Computed values

Crystal; Space group; System; Functional; Remark; Result; measured
ZrNCl; R-3m; sheet, 1 layer; optB88-vdW; -; conduction-band effective mass 0.57 m0; -
orthorhombic Sc2Pt3Si2; Pbam; (010) surface, 13.0 Å film; r2SCAN meta-GGA; -; "mean NN distance 2.533 angstrom; film thickness (nucleus to nucleus) 11.45 angstrom; shortest interatomic distance d_min 2.373 angstrom"; -
h-ScN; P63/mmc; -; DFT (PBEsol); -; cell volume per atom 13.1 Å³ per atom; ScN (Fm-3m): volume = 11.39 Å³/atom (diffraction)
GaAl2As3; P3m1; (11-20) surface, 6.0 Å film; r2SCAN+D4; -; VBM depth below vacuum 5.48 eV; -
trigonal HfTa2C3; P-3m1; (10-10) surface, 11.0 Å film; PET-MAD-S 1.6 (machine-learned potential); -; γ_surf 4.03 J/m2; -
PtSe2; -; neutral V_Se defect in a sheet, 36-atom cell; DFT (PBEsol); -; "thickness between the outermost atoms 2.625 angstrom; average displacement of first-nearest-neighbor atoms away from the defect site -0.023 angstrom; largest displacement of a host atom 0.077 angstrom"; -
rhombohedral ZrTaCN; R3m; neutral H_i defect, 28-atom cell; DFT (PBE); -; largest displacement of a host atom 0.144 angstrom; -
AsSbCl3I3; P3; sheet, 1 layer; MACE-MPA-0+D3(BJ) (machine-learned potential); -; cleavage energy Ecl 0.15 J/m2; -
hexagonal ordered Ta0.5Nb0.5C; P-6m2; Cl_C defect (next to 3 Nb and 2 Ta), 1 in 16; DFT (PBE); -; electronic density of states near the Fermi level (within about 0.4 eV) 0.371 states/eV per atom; -
cubic AlAs; -; (110) surface, 16.2 Å film; HSE06@PBE; -; electron affinity χ 4.05 eV; AlAs (F-43m): electron affinity = 3.5 eV (approximate value)
rhombohedral Sn3SeS5; R3; freestanding sheet, 1 layer; DFT-LDA; doubtful; electron affinity χ 5.49 eV; -
r-BN; R3m; freestanding sheet, 2 layers; DFT-LDA; doubtful; electron affinity χ 1.67 eV; BN (cubic, F-43m): electron affinity = -0.3 eV
2H-SnS2; -; freestanding sheet, 1 layer; DFT-LDA; -; VBM depth below vacuum 6.93 eV; SnS2 (P-3m1): ionisation energy = 6.44 eV (single crystal, 300 K, slight surface contamination, possible band bending, XPS)
Ge4H; -; sheet; HSE06 hybrid DFT; -; computed VBM–CBM gap 0.81 eV; -
Mo2SeSTe2; -; freestanding sheet; PBE+SOC; doubtful; VBM depth below vacuum 4.58 eV; -
cubic Sc4Ir7Si6; Im-3m; neutral He_i defect, 34-atom cell, from the pure elements; r2SCAN meta-GGA; -; defect formation enthalpy ΔHf 2.65 eV; -
CdTiO3; R3c; -; DFT (PBEsol); -; "mean electronic dielectric constant ε∞ 6.468; polarization-averaged long-wavelength refractive index 2.543; ne − no -0.163"; -
hexagonal ordered Zr0.25Ti0.75; P6_3/mmc; (0001) surface, 9.4 Å film; r2SCAN meta-GGA; -; workfunction 4.44 eV; -
tetragonal SnPbGe2Se4; P4/mmm; -; optB88-vdW; -; computed VBM–CBM gap 0.00 eV; -
orthorhombic Cs2SnBr3I3; Fmm2; -; DFT (PBE); -; maximum phonon frequency at Γ (simulation cell) 186.0 cm^-1; -
rhombohedral Sc2GaAlO6; R3; Sn_Al defect, 1 in 4; DFT (PBEsol); -; "lattice constant a 5.184 angstrom; unit-cell parameter c 13.77 angstrom; average distance from the impurity site to the 6 nearest atoms 2.183 angstrom; ΔV/V (per-atom volumes) 4.710 %"; -
PdNi; -; (110)-cut slab, about 9 Å thick ({100} on the underlying cubic axes), with Cu for the outermost Pd; r2SCAN meta-GGA; -; net spin moment 0.51 μB per atom; -
orthorhombic Mn2FeGe; Ama2; (100) surface, 8.3 Å film; rVV10; -; net spin moment 1.40 μB per atom; -
trigonal Al3P2As; P3m1; Ga_Al defect (next to 4 P), 1 in 12; DFT (PBEsol); -; "computed max. energy gap near EF 1.250 eV; computed HOMO-LUMO energy gap ΔEHL 1.250 eV"; -
tetragonal HfTiNbN3; I4mm; -; DFT (PBEsol); -; ΔEf -1.70 eV per atom; -
tetragonal scheelite BiVO4; -; -; DFT (PBEsol); -; cell volume per atom 12.6 Å³ per atom; BiVO4 (Pbcn): volume = 13.51 Å³/atom (diffraction)
rutile HfO2; -; (001) surface, 4.8 Å film; revTPSS; -; electron affinity χ 1.90 eV; HfO2 (phase not stated): electron affinity = 2.5 eV
tetragonal Cd2ZnTe3; I-4m2; Mn_Zn defect, 1 in 5; DFT (PBEsol); -; "lattice constant a 4.490 angstrom; unit-cell parameter c 19.16 angstrom; average distance from the impurity site to the 4 nearest atoms 2.694 angstrom; ΔV/V (per-atom volumes) 0.355 %"; -
rhombohedral InBP2; R3m; (11-20) surface, 7.4 Å film; DFT (PBEsol); -; electron affinity χ 4.46 eV; -
Ru2PtNi; Cm; (010) surface, 5.3 Å film; DFT (PBE); doubtful: it includes the strain energy of another functional's geometry; γ_surf 2.64 J/m2; -
beta-MgCl2; P-3m1; sheet, 1 layer; r2SCAN meta-GGA; -; VBM depth below vacuum 8.67 eV; -
M-YNbO4; -; -; MACE-MPA-0 (machine-learned potential); -; cell volume per atom 12.9 Å³ per atom; volume = 12.36 Å³/atom (diffraction)